Computed values

Formula	Space group	System	measured	Functional	Remark	Formation energy [eV/atom]
Ti6AlInC2	Pmma, No. 51	2 + 2 superlattice	-	DFT (PBE)	doubtful: it includes the strain energy of another functional's geometry	-0.60
ZrSnS3Te	P2, No. 3	2 + 2 superlattice	-	PET-OMAD-S (machine-learned potential)	-	-0.61
Li2NbBiO6	R-3	1 + 1 superlattice	-	DFT (PBE)	-	-1.86
MgCdSi2As2P2	C2	1 + 1 superlattice	-	DFT (PBEsol)	-	-0.25
Fe2CoRhN	P4/mmm	1 + 1 superlattice	-	SevenNet-0 (machine-learned potential)	-	-0.02
Zn4Se2TeS	Pm, No. 6	2 + 2 superlattice	-	SevenNet-l3i5 (machine-learned potential)	-	-0.64
SnPbSSe	P3m1	2 + 2 superlattice	-	vdW-DF-cx	doubtful: it includes the strain energy of another functional's geometry	-0.55
WHfO4	Cmmm, No. 65	-	-	DFT (r2SCAN)	doubtful: it includes the strain energy of another functional's geometry	-2.74
Li6O2BrCl	P4/mmm, No. 123	1 + 1 superlattice	-	MACE-MPA-0 (machine-learned potential)	-	-1.84
CoNiB2	Amm2, No. 38	-	-	DFT (PBE)	doubtful: it includes the strain energy of another functional's geometry	-0.26
Bi3N4	-	two-dimensional (2D) nanosheet	-	DFT (PBE)	doubtful: it includes the strain energy of another functional's geometry	1.12
V3Mn3SnPb	P-6m2	1 + 1 superlattice	-	DFT (PBEsol)	-	0.12
Ni2MnFe	P-6m2, No. 187	1 + 1 superlattice	-	DFT (PBEsol)	-	0.04
sodium metagermanate	Cmc2_1, No. 36	-	-	PBE+D3	-	-1.88
CoCuP4	P-1, No. 2	-	-	DFT (PBE)	-	-0.23
AlInGaP3	Pm	1 + 1 superlattice	-	DFT (PBEsol)	-	-0.38
Y2Ag2MgSn	P3m1, No. 156	2 + 2 superlattice	-	DFT (r2SCAN)	-	-0.41
thorium nitride bromide	P4/nmm, No. 129	-	-	DFT (r2SCAN)	-	-2.30
WVSeSTe2	P3m1, No. 156	2 + 2 superlattice	-	PBE+D3(BJ)	-	-0.48
Pt2NiPdGe4	P2_1, No. 4	2 + 2 superlattice	-	optB88-vdW	-	-0.33
Mo2P2O	R-3m, No. 166	-	-	DFT (LDA)	-	-0.53
ZrTaGe2Si2	C2, No. 5	1 + 1 superlattice	-	MS2	doubtful: it includes the strain energy of another functional's geometry	-0.41
SrCd2As2	P-3m1, No. 164	-	-	DFT (PBE)	-	-0.63
Cr3Si-type trimolybdenum silicide	-	-	formation enthalpy -118.4 kJ/mol (298 K, thermochemical tables)	PET-OMat-S (machine-learned potential)	-	-0.33
HfZrCN	Pm	2 + 2 superlattice	-	DFT (PBE)	-	-1.38
HfSi2C3	P6_3mc, No. 186	-	-	DFT (PBEsol)	-	-0.08
HfTiTa2N4	Pmm2, No. 25	1 + 1 superlattice	-	PET-MAD-S 1.6 (machine-learned potential)	-	-1.63
EuCd2Sb2	P-3m1, No. 164	-	-	DFT (PBE)	-	-0.50
MoVS2TeSe	P3m1	1 + 1 superlattice	-	LAK	doubtful: it includes the strain energy of another functional's geometry	-0.65
Ta3Nb3As2P4	Imm2, No. 44	1 + 1 superlattice	-	DFT (PBEsol)	doubtful: it includes the strain energy of another functional's geometry	-0.93
Fe2CuPtNi4	P2/m, No. 10	1 + 1 superlattice	-	SevenNet-0 (machine-learned potential)	-	0.01
TaHfVC2	R3m, No. 160	-	-	DFT (PBE)	-	-0.58